DFT results

tetragonal CaAgF4 in I41/a, #88 by DFT-PBEsol → mean atomic volume 13.7 Å^3/atom
tetragonal Nb2WGe2 in P4/mbm, #127 by DFT (r2SCAN) → compression modulus 206 GPa
monoclinic MgCd2STe2 in Cm, #8, antimony incorporated on the tellurium sublattice (Sb_Te) (next to 2 Cd and 2 Mg), site fraction 1/12 by r²SCAN+D4 (remark: doubtful) → substitutional energy 2.20 eV
rhombohedral MgZnPbMnO6 in R3, #146 by HLE16 (remark: doubtful) → hole effective mass m_h* harmonically averaged over directions 4.130 mₑ
Li2Ba2BiSb in Imma by vdW-DF2 (remark: doubtful: it includes the strain energy of another functional's geometry) → formation energy referenced to the P4/nmm phases of LiBaBi and LiBaSb 1.302 meV/atom
hexagonal Ti5Si3 in P63/mcm, #193, cadmium incorporated on the silicon sublattice (Cd_Si), site fraction 1/12 by hybrid DFT (HSE06) → density of states within about 0.4 eV of the Fermi energy 0.424 states/eV per atom
orthorhombic La3Y2Au3 in Immm, #71 by PET-OMAD-S (machine-learned potential) (remark: without LO-TO splitting) → ω_max(Γ) 163 cm^-1
monoclinic Na2TlInS4 in P2/m, #10, neutral sodium-site vacancy (V_Na) (site 2 of 2), cell size N_atoms = 32 by DFT (r2SCAN) → mean radial shift ⟨Δr⟩ of the defect's first neighbours (negative if inward) 0.038 Å, maximum host-atom displacement 0.100 Å
monoclinic Zr2TaNbSe4Te4 in C2/m, #12 by r²SCAN+D3(BJ) → density of states within about 0.4 eV of the Fermi energy 0.394 states/eV per atom, formation energy referenced to the P-3m1 phases of ZrTaSe2Te2 and ZrNbSe2Te2 -0.884 meV/atom
Ru5NiAl6 in P4/mmm, Fe substituting for Ru (site 3 of 3), 1 in 20 by DFT (r2SCAN) (remark: doubtful) → cell spin magnetic moment 2.853 Bohr magnetons
L12 Pt3Sn, lutetium incorporated on the tin sublattice (Lu_Sn), site fraction 1/8 by rVV10 (remark: doubtful: it includes the strain energy of another functional's geometry) → substitutional energy -2.80 eV
tetragonal Ni4Si in I4/m, #87, (110) surface plane, 3.8 Å slab by DFT-PBEsol → work function 4.81 eV
tetragonal Nb2In in I4/mmm, #139, vanadium incorporated on the niobium sublattice, site fraction 1/18 by HSE12s → density of states within about 0.4 eV of the Fermi energy 0.594 states/eV per atom
ZnIn2SiN4 in Fmm2 by DFT (r2SCAN) → hole effective mass m_h* harmonically averaged over directions 1.040 mₑ
tetragonal In4Ga3AlSe8 in P-42m, #111, neutral aluminum-on-indium antisite defect (Al_In), 32-atom host supercell, chemical potentials taken from the elemental phases by DFT (r2SCAN) → formation energy E_f 0.68 eV
tetragonal Y3ScIn4 in P4/mmm, #123, (110) surface plane, 10.3 Å slab by DFT (r2SCAN) → mean nearest-neighbour (NN) spacing 3.176 Å, separation of the film's two opposite outermost atomic planes 8.024 Å, minimum interatomic distance 3.040 Å
orthorhombic MoSi2 in Pnma, #62, (001) surface plane, 12.5 Å slab by DFT-PBEsol → E_surf 2.89 J/m2
Na2Li2RuO4 in C2/m, Pt substituting for Li, 1 in 6 by TASK (remark: not the ground state) → calculated largest energy gap near the Fermi level 0.355 eV, calculated energy gap between occupied and unoccupied states 0.030 eV
monoclinic Hf2Zr2S5Te3 in Pm, #6 by PET-MAD-S 1.6 (machine-learned potential) (remark: doubtful: it includes the strain energy of another functional's geometry) → ΔH_f -1.53 eV atom⁻¹
Ra2YMoO6 in Fm-3m, (110) surface, 8.9 Å film by HISS → density of states within about 0.2 eV of the Fermi energy 0.369 states/eV per atom
beta-Ga2Se3, bismuth incorporated on the selenium sublattice (Bi_Se) (site 2 of 3), site fraction 1/30 by PET-MAD-S 1.6 (machine-learned potential) → substitutional energy 2.08 eV
KCN in Pmmn, (001) surface, 15.8 Å film by MVS → ionization energy 6.68 eV
MgRuGa, (110) thin film, around 14 angstroms thick, outermost gallium swapped out for aluminum by HISS → density of states within about 0.2 eV of the Fermi energy 0.319 states/eV per atom
CuNb2O6, (100) thin film, ~11 Å thick, indexed on the ordered crystal's axes, outermost O replaced by S by hybrid DFT (HSE06) (remark: doubtful) → ionization energy 6.99 eV
RbZnP in P63/mmc, (11-20) surface, 6.1 Å film by HISS → calculated lowest direct band-gap energy E_dir 1.978 eV
hexagonal ordered Ba0.5Ca0.5S in P63/mmc, #194 by MGGAC → calculated energy gap 2.79 eV
A15 Mo3Ir by DFT (r2SCAN) → lattice constant a 4.968 Å; vs observed: a = 4.972 Å (Cr3Si type)
rhombohedral Ba2BiTaO6 in R-3, #148, silver incorporated on the bismuth sublattice (Ag_Bi), site fraction 1/4 by DFT-PBEsol (remark: doubtful: the moment doesn't fit the electron count, so bands are partly filled on this k-mesh) → calculated largest energy gap near the Fermi level 2.310 eV, calculated energy gap between occupied and unoccupied states 0.000 eV; vs observed: Ba2BiTaO6 (R-3): band gap = 3.2 eV (film, 40 nm, optical absorption)
tetragonal Ti2WAl in P4/mmm, #123, (110) surface plane, 11.4 Å slab by r²SCAN+rVV10 → density of states within about 0.2 eV of the Fermi energy 0.852 states/eV per atom
TaVGe in P4/nmm, (100) surface, 5.4 Å film by PET-OMat-S (machine-learned potential) → E_surf 2.42 J/m2
trigonal CoNiCuAl2 in P3m1, #156, (11-20) surface plane, 5.9 Å slab by DFT-PBEsol → E_surf 1.82 J/m2
tetragonal Rh4CoGa5 in P4/mmm, #123 by DFT (r2SCAN) (remark: doubtful) → lowest zone-center optical phonon frequency (negative if imaginary) 55.91 cm^-1